Computed values

According to r²SCAN, tetragonal rutile SnO2 has a lattice parameter a of 4.766 Å, a c of 3.208 Å, a ρ_calc of 6.869 g/cm^3 and a mean distance to the closest neighbouring atom of 2.062 Å. When SnO2 (P42/mnm) is measured, a = 4.737, c = 3.186 Å (tetragonal) and the density is 6.8 g/cm³ (cassiterite (rutile type)). At the r²SCAN level, tetragonal SrCaPt4Sb4 (P4mm, tetragonal) (+4.5% biaxial strain in the (001) plane) shows a lattice parameter a of 4.891 Å, a c of 9.942 Å, a ρ_calc of 9.738 g/cm^3, a mean distance to the closest neighbouring atom of 2.818 Å, a shortest bond length from Sb to its first coordination sphere of 2.612 Å and a distance from Sb to its farthest first-shell neighbor of 2.735 Å. According to r²SCAN, RhPdAs (P4/nmm) has a lattice parameter a of 3.887 Å, a c of 6.170 Å, a ρ_calc of 10.13 g/cm^3 and a mean distance to the closest neighbouring atom of 2.413 Å. According to r²SCAN, Ti2Mo2CN (Imm2) (-1.5% biaxial strain in the (100) plane) has a lattice parameter a of 4.237 Å, a b of 4.209 Å, a c of 8.375 Å, a ρ_calc of 6.976 g/cm^3, a mean distance to the closest neighbouring atom of 2.027 Å and a shortest bond length from Ti to its first coordination sphere of 2.002 Å. According to r²SCAN, Al6N2P3As (P3m1) (at 4 GPa) has a lattice parameter a of 3.589 Å, a c of 17.82 Å, a ρ_calc of 2.989 g/cm^3, a mean distance to the closest neighbouring atom of 2.112 Å, a shortest bond length from P to its first coordination sphere of 2.258 Å and a distance from P to its farthest first-shell neighbor of 2.336 Å. According to GGA-PBEsol, monoclinic NiPt (P2/m, monoclinic) (+1% uniaxial strain along [001]) has a lattice parameter a of 6.415 Å, a b of 2.666 Å, a c of 9.073 Å, a ρ_calc of 16.30 g/cm^3, a mean distance to the closest neighbouring atom of 2.556 Å and a shortest bond length from Pt to its first coordination sphere of 2.523 Å. At the GGA-PBEsol level, tetragonal MnRh2Sb shows a lattice parameter a of 4.084 Å, a c of 7.130 Å, a ρ_calc of 10.69 g/cm^3 and a mean distance to the closest neighbouring atom of 2.710 Å. According to HSE, orthorhombic Pb3SnS2Se2 (Pmm2, orthorhombic) (+0.5% uniaxial strain along [100]) has a lattice parameter a of 4.273 Å, a b of 6.047 Å, a c of 8.567 Å, a ρ_calc of 7.218 g/cm^3, a mean distance to the closest neighbouring atom of 2.933 Å and a shortest bond length from Pb to its first coordination sphere of 2.950 Å. According to HSE06+D3, C22H12S4 (P-1) (at 4 GPa) has a lattice parameter a of 5.628 Å, a b of 7.191 Å, a c of 17.73 Å, a ρ_calc of 1.896 g/cm^3, a mean distance to the closest neighbouring atom of 1.226 Å and a shortest bond length from S to its first coordination sphere of 1.721 Å. Experimentally, C22H12S4 (P-1) has a = 5.929, b = 7.85, c = 18.07 Å (single crystal, 93.2 K, single-crystal X-ray diffraction, on the paper's own axes). According to r²SCAN+D3(BJ), 1T-TiS2 has a lattice parameter a of 3.403 Å, a c of 5.685 Å, a ρ_calc of 3.261 g/cm^3, a mean distance to the closest neighbouring atom of 2.416 Å, a shortest bond length from S to its first coordination sphere of 2.416 Å and a distance from S to its farthest first-shell neighbor of 2.416 Å. Experiment gives it a = 3.407, c = 5.689 Å and a density of 3.242 g/cm³ (CdI2 type, single crystal, measured density). According to GGA-PBEsol, cubic UPtSn (F-43m, cubic) has a lattice parameter a of 6.568 Å, a ρ_calc of 12.94 g/cm^3 and a mean distance to the closest neighbouring atom of 2.844 Å. Measurements on UPtSn (F-43m) find a = 6.611 Å. At the r²SCAN level, orthorhombic TaNbO4 (Pmn21, orthorhombic) (at 20 GPa) shows a lattice parameter a of 2.810 Å, a b of 9.899 Å, a c of 4.649 Å, a ρ_calc of 8.675 g/cm^3, a mean distance to the closest neighbouring atom of 1.956 Å and a shortest bond length from Ta to its first coordination sphere of 1.930 Å. According to r²SCAN, rhombohedral Ge7Si2C (R3m, rhombohedral) (at 12 GPa) has a lattice parameter a of 3.679 Å, a c of 45.75 Å, a ρ_calc of 5.355 g/cm^3, a mean distance to the closest neighbouring atom of 2.220 Å, a shortest bond length from Ge to its first coordination sphere of 1.966 Å and a distance from Ge to its farthest first-shell neighbor of 2.341 Å. According to HSE, orthorhombic SrAg2SnS4 (I222, orthorhombic) (-0.8% uniaxial strain along [010]) has a lattice parameter a of 6.905 Å, a b of 7.159 Å, a c of 7.842 Å, a ρ_calc of 4.715 g/cm^3, a mean distance to the closest neighbouring atom of 2.515 Å and a shortest bond length from Sr to its first coordination sphere of 3.196 Å. At the HSE level, trigonal CdZn7O8 (P3m1, trigonal) (-2% biaxial strain in the (11-20) plane) shows a lattice parameter a of 3.261 Å, a c of 20.97 Å, a ρ_calc of 5.877 g/cm^3, a mean distance to the closest neighbouring atom of 1.981 Å, a shortest bond length from Zn to its first coordination sphere of 1.959 Å and a distance from Zn to its farthest first-shell neighbor of 1.991 Å. At the HSE level, hexagonal LiS (P63/mmc, hexagonal) (+1.5% biaxial strain in the (0001) plane) shows a lattice parameter a of 4.022 Å, a c of 9.556 Å, a ρ_calc of 1.935 g/cm^3, a mean distance to the closest neighbouring atom of 2.368 Å, a shortest bond length from Li to its first coordination sphere of 2.553 Å and a distance from Li to its farthest first-shell neighbor of 2.675 Å. At the GGA-PBEsol level, V3IrNi3Si5 (R3m) shows a lattice parameter a of 3.811 Å, a c of 39.52 Å, a ρ_calc of 6.630 g/cm^3 and a mean distance to the closest neighbouring atom of 2.327 Å. According to r²SCAN, orthorhombic Au2CuAlTe4 (Fmm2, orthorhombic) has a lattice parameter a of 8.489 Å, a b of 8.505 Å, a c of 12.66 Å, a ρ_calc of 7.229 g/cm^3 and a mean distance to the closest neighbouring atom of 2.599 Å. According to GGA-PBEsol, VS2 (Pa-3) (spins parallel) has a lattice parameter a of 5.787 Å, a ρ_calc of 3.943 g/cm^3 and a mean distance to the closest neighbouring atom of 2.258 Å. At the r²SCAN level, PtCu3 (Pm-3m) shows a lattice parameter a of 3.685 Å, a ρ_calc of 12.80 g/cm^3, a mean distance to the closest neighbouring atom of 2.605 Å, a shortest bond length from Cu to its first coordination sphere of 2.605 Å and a distance from Cu to its farthest first-shell neighbor of 2.605 Å. When it is measured, a = 3.682 Å (ordered Cu3Au type). At the GGA-PBEsol level, tetragonal Cr3FeCo4 (I4/mmm, tetragonal) (-1.5% biaxial strain in the (001) plane) (remark: doubtful) shows a lattice parameter a of 3.408 Å, a c of 14.10 Å, a ρ_calc of 9.072 g/cm^3, a mean distance to the closest neighbouring atom of 2.410 Å, a shortest bond length from Cr to its first coordination sphere of 2.410 Å and a distance from Cr to its farthest first-shell neighbor of 2.478 Å. At the r²SCAN level, triclinic CaLa3Pt2Si2 (P1, triclinic) shows a lattice parameter a of 7.176 Å, a b of 7.203 Å, a c of 8.936 Å, a ρ_calc of 7.359 g/cm^3 and a mean distance to the closest neighbouring atom of 2.774 Å. At the r²SCAN level, CaLaIr4As4 (P4/mmm) shows a lattice parameter a of 4.044 Å, a c of 11.86 Å, a ρ_calc of 10.69 g/cm^3, a mean distance to the closest neighbouring atom of 2.619 Å, a shortest bond length from Ca to its first coordination sphere of 3.244 Å and a distance from Ca to its farthest first-shell neighbor of 3.558 Å. According to rev-vdW-DF2, WMo3Se3Te5 (P3m1) (-3% biaxial strain in the (0001) plane) has a lattice parameter a of 3.344 Å, a c of 27.80 Å, a ρ_calc of 8.308 g/cm^3, a mean distance to the closest neighbouring atom of 2.625 Å, a shortest bond length from W to its first coordination sphere of 2.710 Å and a distance from W to its farthest first-shell neighbor of 2.712 Å. According to r²SCAN, PbRu2S6 (P-31m) (at 6 GPa) has a lattice parameter a of 6.478 Å, a c of 4.413 Å, a ρ_calc of 6.229 g/cm^3, a mean distance to the closest neighbouring atom of 2.370 Å, a shortest bond length from Ru to its first coordination sphere of 2.343 Å and a distance from Ru to its farthest first-shell neighbor of 2.343 Å. According to r²SCAN+D3(BJ), hexagonal W2MoS6 (P-6m2, hexagonal) has a lattice parameter a of 3.167 Å, a c of 19.14 Å, a ρ_calc of 6.550 g/cm^3 and a mean distance to the closest neighbouring atom of 2.403 Å. According to r²SCAN, Sc4SeS4 (C2/m) has a lattice parameter a of 12.45 Å, a b of 3.716 Å, a c of 9.177 Å, a ρ_calc of 3.502 g/cm^3, a mean distance to the closest neighbouring atom of 2.562 Å and a conventional unit cell angle β of 120.2 deg. According to r²SCAN+D3(BJ), monoclinic HfZr3S3Se5 (Cm, monoclinic) (at 8 GPa) has a lattice parameter a of 23.28 Å, a b of 3.617 Å, a c of 6.241 Å, a ρ_calc of 6.187 g/cm^3, a mean distance to the closest neighbouring atom of 2.560 Å and a shortest bond length from Zr to its first coordination sphere of 2.518 Å. At the r²SCAN+D3(BJ) level, trigonal Hf2ZrNbS8 (P3m1, trigonal) (+1.6% uniaxial strain along [1-100]) shows a lattice parameter a of 3.614 Å, a c of 23.34 Å, a ρ_calc of 5.066 g/cm^3, a mean distance to the closest neighbouring atom of 2.527 Å, a shortest bond length from Zr to its first coordination sphere of 2.543 Å and a distance from Zr to its farthest first-shell neighbor of 2.556 Å. At the r²SCAN level, Mo2As2P (Cm) shows a lattice parameter a of 18.12 Å, a b of 3.385 Å, a c of 5.868 Å, a ρ_calc of 7.268 g/cm^3, a mean distance to the closest neighbouring atom of 2.427 Å and a conventional unit cell angle β of 108.9 deg. According to r²SCAN, TaNb5W4Mo2 (I4mm) has a lattice parameter a of 4.557 Å, a c of 19.38 Å, a ρ_calc of 12.98 g/cm^3 and a mean distance to the closest neighbouring atom of 2.788 Å. At the r²SCAN level, monoclinic Y2WMoSi2C (Cm, monoclinic) (+1% uniaxial strain along [001]) shows a lattice parameter a of 11.12 Å, a b of 3.811 Å, a c of 7.203 Å, a ρ_calc of 7.065 g/cm^3, a mean distance to the closest neighbouring atom of 2.304 Å and a shortest bond length from C to its first coordination sphere of 1.996 Å.